Benchmark for rock-salt NaCl

Poisson's ratio: calculated: GGA-PBEsol 0.254; GGA-PBE 0.25; PET-OMat-S (machine-learned potential) 0.241; TPSS 0.234; PBE0 0.246; rev-vdW-DF2 0.243; HSE 0.246; SCAN 0.245; MACE-MPA-0 (machine-learned potential) 0.226; r²SCAN 0.24; r2SCAN+rVV10 0.232; MS2 0.244; PET-OMAD-S (machine-learned potential) 0.247; LDA 0.267 | lab: 0.25 (298 K); 0.252 (halite)
Thermal expansion at 300 K: calculated: PET-OMAD-S (machine-learned potential) 36.99 10⁻⁶/K; GGA-PBEsol 37.75 10⁻⁶/K; LDA 32.02 10⁻⁶/K; r2SCAN+rVV10, quasi-harmonic to first order 33.9 10⁻⁶/K; GGA-PBE 41.15 10⁻⁶/K | lab: 40 10⁻⁶/K (halite, 273 to 373 K)
Static dielectric constant: calculated: HSE 6.21; r2SCAN0 5.49; r2SCAN+D3(BJ)-ATM 5.266; r2SCANh 5.51; HSEsol 5.8; LDA 5.45; revPBE+D3 5.43; r²SCAN 5.5; PBE0 6.14; HSE06+D3 5.22; PBE+D3(BJ) 5.596; GGA-PBEsol 5.986; r2SCAN+D3 5.18; GGA-PBE 6.473 | lab: 5.9